* A15 Ti$_{3}$Hg: PET-OMat-S (machine-learned potential) atomic volume 18 Å^3/atom [measured: volume 17.44 Å³/atom (diffraction)]
* Hf$_{2}$NbTiO$_{8}$ in P$\bar{4}$2m, +1.5% equibiaxial strain in (001), other strain components zero: PBEsol (remark: doubtful) electronic density of states near the Fermi level (within about 0.4 eV) 0.373 states/eV per atom
* CoCu in R$\bar{3}$m: MACE-MPA-0 (machine-learned potential) (remark: without LO-TO splitting) maximum zone-center phonon frequency (no LO-TO splitting) 251 cm-1
* SnSi$_{7}$C$_{8}$ in Cm, -3% [001] uniaxial strain: PET-OMat-S (machine-learned potential) E(ε) − E(0) 12.39 meV per atom, σ$_{uniaxial}$ (tensile > 0) -11.96 GPa